r²SCAN run on RbGaBP₂O₈(OH) (space group P2₁/c) finished: volume = 12.2 Å³/atom; vs experiment: volume = 12.10 Å³/atom (295 K, diffraction)
r²SCAN run on Sc4FePt (space group C2/c) finished: volume = 20.3 Å³/atom
r²SCAN run on LiAg₂NpSe₄ (space group P2/m) finished: volume = 22.5 Å³/atom
r²SCAN run on SrPt₂SnSb (space group P2₁/m) finished: volume = 23.1 Å³/atom